Simulation summary

Crystal & Symmetry & Case & Theory & Remark & Result & experiment \\
\hline
Ta5Ti2C6Si & R3m & - & r²SCAN & - & ρ 11.13 g/cc; mean NN distance 2.225 angstrom; lattice parameter a 3.136 angstrom; c 57.83 angstrom; average first-shell bond length around the Ti site 2.170 angstrom & - \\
SnHgSeTe & R3m & - & rev-vdW-DF2 & - & volume per atom 27.6 A^3/atom & - \\
InGaAlN$_3$ & P3m1 & - & LDA & - & elastic modulus C$_{33}$ 381.0 GPa; elastic modulus C$_{44}$ 71.23 GPa; Poisson's ratio (Hill) 0.289; empirical Vickers hardness estimate 13.04 GPa; speed of sound (longitudinal, polycrystalline) 7.107 km/s; S-wave velocity of the polycrystalline material 3.870 km/s & - \\
ScAu$_2$P$_2$As & P-6m2 & - & PBE+D3(BJ) & - & volume per atom 21.6 A^3/atom & - \\
CdSnO3 & C2/m & -1.2% uniaxial strain along [010] & r²SCAN & - & E$_{strained}$ − E$_{unstrained}$ 1.297 meV atom⁻¹; axial stress under uniaxial loading (tensile positive) -2.371 GPa & - \\
ScGaO$_3$ & R32 & - & GGA-PBE & - & lowest q = 0 optical phonon frequency ν$_{opt}$ (minus sign if imaginary) 157.9 cm⁻¹ & - \\
FePb$_2$TaO$_6$ & Fm-3m & -2% biaxial strain parallel to (111) & WC & doubtful & maximum site-projected spin moment 3.969 Bohr magnetons & unstrained FePb2TaO6 (alloy, R3m): ordered moment = 3.08 μB (for Fe, 10 K, neutron powder diffraction) \\
PbCdS$_2$ & R3m & under an applied pressure of 4 GPa & GGA-PBE & - & electron band mass 0.66 m0 & - \\
MnVO4 & P21/c & +0.8% biaxial strain in the (010) plane & LDA & - & net spin moment 0.58 μB/atom & - \\
SrPd$_2$As$_2$ & I4/mmm & under an applied pressure of 8 GPa & LDA & without LO-TO splitting & ω$_{max}$(Γ) 271 cm⁻¹ & - \\
ZrSiS & P4/nmm & -0.5% biaxial strain parallel to (001) & LDA & - & lowest q = 0 optical phonon frequency ν$_{opt}$ (minus sign if imaginary) 137.3 cm⁻¹ & - \\
SiGe & P21/m & -1% biaxial strain in the (001) plane & HSE & doubtful: the step to a band edge, which was taken from another method's bands, may not hold here & computed lowest direct bandgap 1.034 eV & - \\
β-NaS & P63/mmc & +3% biaxial strain in the (11-20) plane, other dimensions held & GGA-PBE & doubtful & m$_h$* (harmonic average over directions) 0.988 m0 & - \\
alumotantite (AlTaO$_4$) & - & under uniaxial strain of +1% in the [010] direction & PET-OMat-S (machine-learned potential) & - & volume per atom 10.3 A^3/atom & unstrained AlTaO4 (Pbcn): volume = 10.06 Å³/atom (diffraction) \\
TiMo$_5$ & P4/mmm & under uniaxial strain of -2% in the [100] direction & GGA-PBE & doubtful: the k-mesh, or the interpolation on it, may be too coarse & electronic density of states near the Fermi level (within about 0.2 eV) 0.547 states/eV per atom & - \\
ordered In$_{0.5}$Ga$_{0.5}$Se & P-6m2 & - & GW (G0W0 from PBE) & - & computed lowest direct bandgap 1.039 eV & - \\